crystal & space group & case & functional & average volume per atom [Å³/atom] & experimental value \\
\hline
AlGaMgSe$_2$TeS & P1 & P1 atomic arrangement with 50% mixed pairs & PET-MAD-S 1.6 (machine-learned potential) & 26 & - \\
In₂Cu₂Se₂TeS & #1 & - & PET-OMAD-S (machine-learned potential) & 24 & - \\
Ba4Ta2O9 & P63/m & -2.4% uniaxial strain along [1-100] & r²SCAN & 18 & unstrained Ba4Ta2O9 (P63/m): volume = 17.83 Å³/atom (diffraction) \\
tantalum vanadium germanide TaV$_2$Ge$_2$ & P4/mbm & +2% strain applied along the [100] axis & LAK & 15 & - \\
NaLaTi2O6 & P4/mmm & -1.6% uniaxial strain along [110] & GGA-PBEsol & 11 & - \\
Pt-Co-Al compound PtCo$_5$Al$_6$ & Cmmm & - & r²SCAN & 12 & - \\
H$_8$TiN$_2$F$_6$ & P$\bar{3}$m1 & under 1 GPa pressure & rev-vdW-DF2 & 8 & H8TiN2F6 (P-3m1) at ambient pressure: volume = 8.39 Å³/atom (diffraction) \\
cubic silver tantalate & - & - & B3LYP & 13 & AgTaO3 (R3c): volume = 12.10 Å³/atom (diffraction) \\
cesium hexachlorotantalate & R$\bar{3}$ & - & r²SCAN & 32 & - \\
Ti-Pd compound TiPd$_3$ & Pmmn & - & GGA-PBEsol & 15 & TiPd3 (Pm-3m): volume = 13.94 Å³/atom (diffraction) \\
BaMgCo5P2 & P4/mmm & - & GGA-PBEsol & 15 & - \\
C$_{10}$H$_{10}$Au$_2$Cl$_2$N$_2$S$_2$ & P$\bar{1}$ & - & r²SCAN+D3(BJ) & 13 & - \\